Simulation summary

Mn2CoIrPt4 (space group P4/mmm, no. 123), SL with (m, n) = (2, 2)
functional: r²SCAN
remark: not the ground state
calculated band gap: 0.00 eV

NbMo2 (space group P-3m1, no. 164)
functional: r²SCAN
formation energy: -0.09 eV/atom

YbPtPb2 (space group P4/mmm, no. 123)
functional: r²SCAN
reflectance at 589 nm: 73.90 %
refractive index at 589 nm: 1.661
extinction coefficient at 589 nm: 4.287
refractive index at 193 nm: 1.147
extinction coefficient at 193 nm: 1.537

PuGa2 (space group P6/mmm, no. 191)
functional: r²SCAN
calculated band gap: 0.00 eV

CoNiIr4Si4 (space group P-3m1), 1 + 1 superlattice
functional: MACE-MPA-0 (machine-learned potential)
formation energy: -0.53 eV/atom

Ca6Mg2CN (space group P4/mmm, no. 123), SL with (m, n) = (2, 2)
functional: LDA
density of states within about 0.4 eV of the Fermi level: 0.828 states/eV per atom

Rb2SrCaAsP (space group Pmm2, no. 25), SL with (m, n) = (1, 1)
functional: PBEsol
hole mass (harmonic mean over directions): 0.902 m_e
shear modulus (Hill average): 9.63 GPa
Young's modulus (Hill average): 25.16 GPa
highest zone-centre vibration of the computed cell: 226.6 cm⁻¹
Poisson's ratio (Hill average): 0.307
longitudinal speed of sound in a polycrystal: 3.293 km/s

ScInNb2O8 (space group P2, no. 3), SL with (m, n) = (1, 1)
functional: r²SCAN
calculated band gap: 2.76 eV

MgMoN2 (space group P63/mmc)
functional: r²SCAN
lattice constant a: 2.911 Å
lattice constant c: 10.52 Å
density: 6.379 g/cm³
mean distance to the nearest neighbour: 2.127 Å
mean distance from Mo to its 6 nearest neighbours: 2.120 Å
experiment: a = 2.924 Å (powder XRD)

Ir2Sn2SeS (space group Pc, no. 7), SL with (m, n) = (2, 2)
functional: HSE06
remark: doubtful
hole mass (harmonic mean over directions): 0.350 m_e

NbAu4Ag (space group P4/mmm, no. 123)
functional: TPSS
calculated band gap: 0.00 eV

Hf2Zr2FeCoNi2 (space group Amm2, no. 38), SL with (m, n) = (2, 2)
functional: SevenNet-0 (machine-learned potential)
formation energy: -0.41 eV/atom

Cr3Co (space group Pm-3n, no. 223)
functional: PBEsol
volume: 10.9 Å³/atom

Ta3FeNi (space group Cmmm, no. 65), SL with (m, n) = (1, 1)
functional: PET-OMat-S (machine-learned potential)
bulk modulus: 183 GPa

Co2Pt (space group Pnma)
functional: PBEsol
calculated band gap: 0.00 eV

Ge2STe (space group Pm)
functional: rev-vdW-DF2
formation energy: -0.16 eV/atom

Li4ReWS6 (space group R32, no. 155), SL with (m, n) = (2, 2)
functional: PBEsol
density of states within about 0.4 eV of the Fermi level: 0.463 states/eV per atom

LaAuO3 (space group Ama2, no. 40)
functional: TASK
onset of strong absorption (10 per μm): 3.022 eV
reflectance at 589 nm: 17.09 %
refractive index at 589 nm: 2.410
extinction coefficient at 589 nm: 0.000
refractive index at 193 nm: 1.760
extinction coefficient at 193 nm: 0.627

Sc4BC (space group Imma), 1 + 1 superlattice
functional: r²SCAN
mean distance from B to its 6 nearest neighbours: 2.390 Å

TaNb3Co2Ni2 (space group I4mm), 1 + 1 superlattice
functional: PBEsol
density of states within about 0.4 eV of the Fermi level: 0.888 states/eV per atom

CsSrSb (space group P4/nmm, no. 129)
functional: mBEEF
hole mass (harmonic mean over directions): 1.205 m_e

TaRuSi (space group P-6m2)
functional: LDA
density of states within about 0.4 eV of the Fermi level: 0.552 states/eV per atom

SnCdTe2 (space group P6_3mc, no. 186)
functional: sX-LDA
calculated band gap: 0.38 eV

delafossite CuCoO2 (space group R-3m, no. 166)
functional: SCAN
remark: doubtful: it includes the strain energy of another functional's geometry
formation energy: -1.26 eV/atom

VFeNi2 (space group P4/mmm, no. 123)
functional: PBEsol
remark: doubtful
formation energy: -0.21 eV/atom

Sc2AuCd (space group P4/mmm)
functional: r²SCAN+SOC
formation energy: -0.64 eV/atom

Pt3Rh3Mg4In2 (space group Pmma, no. 51), SL with (m, n) = (2, 2)
functional: PBEsol
density of states within about 0.4 eV of the Fermi level: 0.285 states/eV per atom
shear modulus (Hill average): 62.68 GPa
Young's modulus (Hill average): 164.0 GPa
Poisson's ratio (Hill average): 0.308
longitudinal speed of sound in a polycrystal: 4.562 km/s
transverse speed of sound in a polycrystal: 2.402 km/s

LaRh2Si2O (space group I4/mmm, no. 139)
functional: optB88-vdW
density of states within about 0.4 eV of the Fermi level: 0.425 states/eV per atom

FeCo2Ir2ZnGa2 (space group P4/mmm, no. 123), SL with (m, n) = (2, 2)
functional: r²SCAN
formation energy: -0.28 eV/atom

ScTiAu2 (space group P2/m, no. 10), SL with (m, n) = (2, 2)
functional: SevenNet-l3i5 (machine-learned potential)
bulk modulus: 113 GPa

Al2AsP (space group P-6m2), 1 + 1 superlattice
functional: LAK
formation energy: -0.24 eV/atom

LiIn2AsS2 (space group I-4m2)
functional: TPSSh
calculated band gap: 1.45 eV